DFT results

Hg2Ag2Te3O12 in No. 14 by HSE06 => cell volume per atom 14.2 A^3/atom [expt.: volume = 13.68 Å³/atom (295 K, diffraction)]
rock-salt CaO in Fm-3m by G0W0@r2SCAN, before the exciton => calculated fundamental gap from G0W0 without electron–hole interaction 6.45 eV
Sn4Ga2Mn6Tm (0001) in No. 191 by RPBE => electron work function 4.41 eV
Sr2Ca2NF5 in Immm by r2SCAN+U, scaled to measurement => r2SCAN+U-derived photon energy of Mn(II) emission 1.65 eV
La3SiBr3 (100) in No. 214 by r2SCAN => electron work function 2.59 eV
Zr3HfO8 in No. 121 by r2SCAN => static εr 63.6
2H-tungsten disulphide, Br at the S position (Br_S) by r2SCAN+rVV10, against HSE06's band edges => donor level below the CBM 0.43 eV, acceptor level above the VBM 1.51 eV, depth ΔE of the deepest defect level from the closer of Ec and Ev 0.43 eV
magnesium thioaluminate in No. 62 by HSE06 => calculated minimum direct band gap 4.06 eV [expt.: band gap = 4.14 eV (single crystal, 300 K, optical energy gap)]
ZrCoZn in Cmcm, (130) surface by the study of adsorption in BEEF-vdW (on RPBE's structures) => σ_BEEF-vdW(ΔE_ads(H)) 0.05 eV
Zr9O2N4 in P-3c1, (11-20) surface by r2SCAN => electron work function 3.45 eV
Ge4Se3S in No. 2 by r2SCAN => clamped-ion permittivity ε∞ computed with the r2SCAN functional 12.26
TiGa2 in I41/amd by PBEsol => theoretical density 6.85 g/cm³, energy relative to competing phases -24 meV per atom, total density of states (TDOS) at EF 0.33 per eV per atom
SrGeSe2 in P21/c by an optimally tuned hybrid (PBE-based) => SR exact-exchange weight from optimal tuning 36.9 %, Wannier function spread (tuning orbital) 2.43 Å²
CaGe2O5 in No. 2 by HSE06 => calculated minimum direct band gap 4.59 eV, calculated Eg (with SOC) 4.56 eV
NbTiBiO6 in No. 33 by r2SCAN+rVV10 => G 81 GPa, Young's modulus of elasticity 208 GPa
Ba2PbSb2O8 in R-3m, (10-11) surface by r2SCAN => surface energy σ 0.36 J m⁻²
Y4AsTe3 in Cmmm, compare: mixture by RPBE against the same mixture relaxed again => RPBE energy relative to the mixture of competing phases 20 meV per atom
VLiSi2O6 clinopyroxene in No. 15 by r2SCAN+U => formation energy -2.90 eV per atom
CdCa2S3 in No. 43 by r2SCAN => electron effective mass for density of states calculations 0.37 m_0, density of states effective mass of holes mdh 11.37 m_0, minimum CB to CB+1 separation ΔE_min around the CBM 0.61 eV, m*e along the lightest axis 0.35 m_0, heaviest principal electron mass 0.40 m_0, abs(Ec↑ − Ec↓) 0.00 eV
Sn3PtBa (112) in No. 107 by r2SCAN (remark: on the Pt side of (112), O next to Ba, H to Pt) => E_ads(dissociated H2O, adjacent fragments, r2SCAN) 0.24 eV
InAl2N3 in Cmc21, start: r²SCAN by GW (G0W0@r2SCAN) => calculated bandgap 3.96 eV
Hf2TiC2 in C2/m by r2SCAN => theoretical density 10.14 g/cm³, energy relative to competing phases 24 meV per atom, cohesive energy (E_coh) 7.42 eV per atom, total density of states (TDOS) at EF 0.39 per eV per atom
Al2Pd3 in No. 62 by r2SCAN => theoretical density 8.67 g/cm³, energy relative to competing phases 14 meV per atom, cohesive energy (E_coh) 4.75 eV per atom, total density of states (TDOS) at EF 0.32 per eV per atom
HfCrSi in Pnma by r2SCAN => formation energy -0.60 eV per atom